Q: What does HSE06@PBE give for a (11-20)-oriented trilithium arsenide surface [P6/mmm] (4.5 Å film)?
A: The computed bandgap is 1.69 eV.

Task: estimate the DFT-LDA result for a (11-20)-oriented NaNCO surface [R3m] (5.2 Å film).
Answer: computed bandgap 4.40 eV

Q: What does HSE06 hybrid DFT give for a two-dimensional (2D) nanosheet of HfSSe [P3m1] (1 layer)?
A: The computed bandgap is 1.44 eV.

Q: What does PBE0@PBE give for Al2PAs [R3m]?
A: The computed bandgap is 2.69 eV.

Q: What does r2SCAN meta-GGA give for In5P2AsSb2 [R3m]?
A: The computed bandgap is 0.00 eV.

Q: What does r²SCAN+rVV10 give for a (110)-oriented TiZrCN surface [P4/mmm] (9.0 Å film)?
A: The computed bandgap is 0.00 eV.

Task: estimate the DFT-LDA result for CuGaBr4 [P2/m].
Answer: computed bandgap 0.24 eV

Q: What does HSE03 give for chalcopyrite silver aluminum diselenide?
A: The computed bandgap is 2.05 eV.
Measurements on it find a band gap of 2.55 eV (chalcopyrite).

Q: What does HSEsol give for the (11-20) surface of ScCuS2 [P3m1] (5.6 Å film)?
A: The computed bandgap is 1.94 eV.
In experiments on bulk ScCuS2 (P3m1), the band gap is 1.8 eV (optical absorption).

Task: estimate the DFT-LDA result for Ag3SnP7 [P2_1/m].
Answer: computed bandgap 0.33 eV

Task: estimate the WC result for a (11-20)-oriented Li3AgPCl surface [R3m] (7.1 Å film).
Answer: computed bandgap 1.78 eV

Q: What does PBE0@PBE give for beta-TaNO?
A: The computed bandgap is 3.96 eV.
In the lab, it shows a band gap of 2.4 eV (powder, diffuse reflectance).